Ge3Si11 (No. 160), uniaxial strain ∥ [0001]: -0.5%
functional: GGA-PBEsol
lattice constant a: 3.879 Å
lattice constant c: 66.04 Å
density: 3.050 g/cm³
mean distance to the nearest neighbour: 2.356 Å
shortest distance from Ge to its first shell of neighbours: 2.379 Å
longest distance from Ge to its first shell of neighbours: 2.438 Å

Fe2Ni (No. 164), (0001)-plane biaxial strain: -1.2%
functional: DFT-LDA
net moment: 1.99 μB per atom

PdAuSn8 (No. 21), uniaxial strain ∥ [010]: -1.5%
functional: DFT-LDA
longest distance from Pd to its first shell of neighbours: 2.773 Å
mean transverse strain: 0.489 %

Li2Pt (No. 191), keeping the Li2Zn lattice
functional: PET-OMat-S (machine-learned potential)
elastic constant C44: 7.56 GPa
Poisson's ratio (Hill average): 0.312

AlB2-type yttrium diboride (No. 191), uniaxial strain ∥ [11-20]: -1%
functional: GGA-PBEsol
calculated band gap: 0.00 eV
lab value: unstrained YB2 (P6/mmm): band gap 0 eV (metallic, no gap)

ordered Li2Sn0.5Si0.5As2 (No. 38)
functional: PBE+D3(BJ)
density of states within about 0.2 eV of the Fermi level: 0.259 states/eV per atom

indium monoarsenide (No. 123)
functional: MACE-MPA-0 (machine-learned potential)
volume: 24.5 Å³ per atom
lab value: InAs (F-43m): volume 27.79 Å³/atom (diffraction)

ordered Mg0.5Zn0.5SiO3 (No. 146), biaxially strained by +1.5% in the (10-10) plane, cell otherwise fixed
functional: GGA-PBEsol
mean electron mass: 0.37 electron masses

2H-AgInO2 (P63/mmc)
functional: GGA-PBEsol
energy of formation: -1.11 eV per atom

alpha-trisilicon tetranitride
functional: GGA-PBE
lowest optical phonon at the zone centre (negative if imaginary): 194.2 cm⁻¹
mean electronic relative permittivity: 4.295
lab value: Si3N4 (phase not stated): electronic permittivity 4

In2Al2PSb3 (Pmm2)
functional: PET-MAD-S 1.6 (machine-learned potential)
energy of formation: -0.28 eV per atom

CdCu4O5 (No. 119)
functional: rSCAN
remark: doubtful: it includes the strain energy of another functional's geometry
energy of formation: -0.65 eV per atom